{"compound": "Ti2ZnGa3", "space_group": "#65", "system": "(131) face", "method": "r²SCAN", "remark": "on (131), next to Ti", "energy barrier for H2O dissociation from the molecularly adsorbed state (r²SCAN) [eV]": 0.55, "r²SCAN transition state energy for dissociative chemisorption of H2O [eV]": -0.211}
{"compound": "AgCu2SbS4", "space_group": "#121", "method": "the study of doping limits (r²SCAN, against HSE06's band edges)", "upper limit of the Fermi level under n-type doping, measured down from the CBM [eV]": 0.029, "E_F − E_V at the p-type doping limit [eV]": -0.72}
{"compound": "Mg2OsCu3", "space_group": "#166", "system": "(20-25) face", "method": "r²SCAN", "work function [eV]": 3.88}
{"compound": "Pb3O4", "space_group": "#135", "method": "QSGW", "minimum vertical gap E_g,dir in qsGW [eV]": 3.28}
{"compound": "Sr2ZnAsN", "space_group": "#11", "method": "HSE06", "calculated direct gap E_g^dir [eV]": 1.54, "calculated SOC-corrected band gap [eV]": 1.50}
{"compound": "K2U2O7", "space_group": "#14", "method": "r²SCAN", "Li insertion capacity [mAh/g]": 79}
{"compound": "Pd3Tl", "space_group": "#221", "method": "r²SCAN", "volume [A^3/atom]": 16.6, "experimental value": "Pd3Tl (I4/mmm): volume 16.11 Å³/atom (diffraction)"}
{"compound": "SrCu2O2", "space_group": "#141", "method": "r²SCANh", "formation energy per atom [eV per atom]": -1.55}
{"compound": "Mg3RuO6", "space_group": "#148", "system": "neutral V_O defect", "method": "r²SCAN", "vacancy-induced change in total magnetic moment [Bohr magnetons]": 2}
{"compound": "Sc2Te3", "space_group": "#70", "system": "spin polarization neglected", "method": "r²SCAN", "formation energy per atom [eV per atom]": -1.44}
{"compound": "MgRh6Si3Sb", "space_group": "#187", "method": "r²SCAN", "bulk modulus B_0 [GPa]": 194}
{"compound": "Sr5Al6", "space_group": "#187", "system": "N_i defect", "method": "r²SCAN", "remark": "in a cell of 22 atoms", "binding energy (BE) of one additional N atom [eV]": 1.65, "change in cell volume induced by one extra nitrogen atom [Å^3]": -1.6}
{"compound": "Sr14Sn3As12", "space_group": "R3", "method": "the study of doping limits (r²SCAN+rVV10, against HSE06's band edges)", "upper limit of the Fermi level under n-type doping, measured down from the CBM [eV]": 0.51, "E_F − E_V at the p-type doping limit [eV]": -0.40, "lower of the n-type and p-type doping limits [eV]": -0.40}
{"compound": "antiperovskite Mn3InN", "system": "(110) face", "method": "r²SCAN", "surface energy per unit area [J/m²]": 1.26}
{"compound": "rankinite (Ca3Si2O7)", "system": "B_Si defect", "method": "the study of a defect (r²SCAN, along one configuration coordinate)", "FWHM of the defect emission band at room temperature [eV]": 0.86, "total Huang-Rhys (HR) factor of the defect centre": 20.6}
{"compound": "Gd3AlO6", "space_group": "#36", "system": "He_i defect", "method": "r²SCAN", "binding energy (BE) of one additional He atom [eV]": -0.95, "change in cell volume induced by one extra helium atom [Å^3]": 3.0, "total magnetic moment of the cell with one extra He atom relative to the pristine cell [Bohr magnetons]": 0.00}
{"compound": "ScHfRu2", "space_group": "Fm-3m", "system": "(110) surface", "method": "the study of adsorption in HSE06 (starting from r²SCAN's structures)", "HSE06 adsorption energy of H [eV]": -1.253}
{"compound": "Y2MgGe2", "space_group": "P4/mbm", "system": "(301) surface", "method": "r²SCAN", "surface energy per unit area [J/m²]": 1.32}
{"compound": "MgZr3Zn4", "space_group": "#139", "system": "(100) face", "method": "r²SCAN", "adsorption energy of intact H2O (r²SCAN) [eV]": -0.96}
{"compound": "ordered Ba0.5Sr0.5HfO3", "space_group": "#225", "system": "(110) face", "method": "the study of adsorption in HSE06+D4 (starting from r²SCAN's structures)", "energy of adsorption of fluorine from D4-corrected HSE06 [eV]": -0.036}
{"compound": "β-Ga2O3", "system": "neutral V_O defect, O-rich", "method": "r²SCAN", "energy of formation [eV]": 4.34}
{"compound": "Ba2YInSe5", "space_group": "#36", "method": "HSE06", "calculated bandgap [eV]": 2.03, "experimental value": "band gap 2.31 eV (powder, diffuse reflectance)"}
{"compound": "LiAg3O2", "space_group": "#72", "method": "an optimally tuned hybrid with spin-orbit coupling", "calculated bandgap [eV]": 1.81}
{"compound": "Li2C2O4", "space_group": "#14", "system": "(11-1) face", "method": "r²SCAN", "surface energy per unit area [J/m²]": 0.32}
{"compound": "Sc5SiSe4", "space_group": "#87", "method": "r²SCAN", "surface energy γ of the lowest-energy face in its most stable termination [J/m²]": 0.61, "work function Φ for the most stable facet and termination [eV]": 3.12}
{"compound": "BaRhSn4", "space_group": "#63", "method": "r²SCAN", "ρ [g/cc]": 7.60, "E_hull (compound itself excluded from the hull) [meV/atom]": 44, "crystal binding energy relative to isolated atoms [eV per atom]": 3.93, "density of states at the Fermi energy [per eV per atom]": 0.41}
{"compound": "Ba4Sb2O", "space_group": "I4mm", "method": "HSE06", "volume [A^3/atom]": 36.5, "experimental value": "Ba4Sb2O (I4/mmm): volume 33.55 Å³/atom (diffraction)"}
{"compound": "Au2CdBi", "space_group": "P-6m2", "system": "(10-10) surface, sites: 1", "method": "RPA, on RPBE's structures", "ΔE_H* (RPA) [eV]": 0.38}
{"compound": "Mg3BiSb", "space_group": "#156", "method": "r²SCAN", "bulk modulus B_0 [GPa]": 43}
{"compound": "Rh16Pt7Ge", "space_group": "Cm", "system": "(201) surface", "method": "r²SCAN", "surface energy per unit area [J/m²]": 2.39}
{"compound": "RhPdSn", "space_group": "#62", "method": "r²SCAN", "net spin moment [Bohr magnetons per atom]": 0.00}
{"compound": "D0a TaNi3", "system": "(001) face, spin polarization neglected", "method": "r²SCAN", "surface energy per unit area [J/m²]": 2.43}